According to HSE06 hybrid DFT, GaF3 (space group R-3c) has a computed direct band gap of 7.45 eV. Measurements on it find a band gap of 9.8 eV.
At the HSE06 hybrid DFT level, the lutetium magnesium oxide Lu2Mg2O5 (space group #63) shows a computed direct band gap of 5.65 eV.
At the HSE06 hybrid DFT level, Yb6Mg2Sb2Te5 (space group R-3m) shows a computed direct band gap of 1.59 eV.
At the HSE06 hybrid DFT level, the lead zirconium titanium oxide Pb3Zr2TiO12 (space group #13) shows a computed direct band gap of 1.90 eV.
At the HSE06 hybrid DFT level, Ca7La16BeSn8O48 (space group #1) shows a computed direct band gap of 5.70 eV, a mass per unit volume of 6.15 g/cc and a decomposition energy ΔEd (compound minus competing phases) of 46 meV/atom.
At the HSE06 hybrid DFT level, arsenic trioxide (As2O3) (space group #56) shows a computed direct band gap of 3.94 eV and a computed Eg^SOC of 3.93 eV. Experimentally, As2O3 (monoclinic, P21/c) has a band gap of 4.0 eV.
According to HSE06 hybrid DFT, GdY2Sc2ZrO12 (space group P1) has a computed direct band gap of 5.42 eV.
According to HSE06 hybrid DFT, lutetium pyrosilicate (Lu2Si2O7) (space group #227) has a computed direct band gap of 7.16 eV, a computed Eg^SOC of 6.98 eV, a mass per unit volume of 8.00 g/cc and a decomposition energy ΔEd (compound minus competing phases) of 145 meV/atom. Measurements on Lu2Si2O7 (C2/m) find an optical gap of 7.15 eV (10 K, exciton peak in synchrotron VUV luminescence excitation). Measurements on Lu2Si2O7 (thortveitite type, monoclinic, C2/m) find a density of 6.23 g/cm³.
At the HSE06 hybrid DFT level, K2NaInSb2 (space group Ibam) shows a computed direct band gap of 1.20 eV and a computed Eg^SOC of 0.97 eV.
At the HSE06 hybrid DFT level, NaAgGa2O4 (space group Pc) shows a computed direct band gap of 2.96 eV, a computed Eg^SOC of 2.57 eV, a mass per unit volume of 5.13 g/cc and a decomposition energy ΔEd (compound minus competing phases) of 19 meV/atom.
According to HSE06 hybrid DFT, the beryllium platinum bromide BePtBr6 (space group #72) has a computed direct band gap of 2.15 eV and a computed Eg^SOC of 2.03 eV.
According to HSE06 hybrid DFT, BeSe (space group P42/mnm) has a computed direct band gap of 4.29 eV, a computed Eg^SOC of 3.59 eV, a mass per unit volume of 4.08 g/cc and a decomposition energy ΔEd (compound minus competing phases) of 61 meV/atom. As measured, BeSe (F-43m) has a band gap of 4.2 eV. As measured, BeSe (sphalerite, F-43m) has a density of 4.315 g/cm³. As measured, BeSe (zincblende, F-43m) has a smallest direct gap of 5.5 eV (direct gap at zone centre).
At the HSE06 hybrid DFT level, Rb14Si4Te3F24 (space group #146) shows a computed direct band gap of 3.42 eV and a computed Eg^SOC of 3.20 eV.
At the HSE06 hybrid DFT level, SrCa2(O2)3 (space group #15) shows a computed direct band gap of 5.69 eV and a computed Eg^SOC of 5.11 eV.
According to HSE06 hybrid DFT, Ge11As9 (space group #58) has a computed direct band gap of 1.90 eV.
At the HSE06 hybrid DFT level, CaMgPO3N (space group #62) shows a computed direct band gap of 5.65 eV.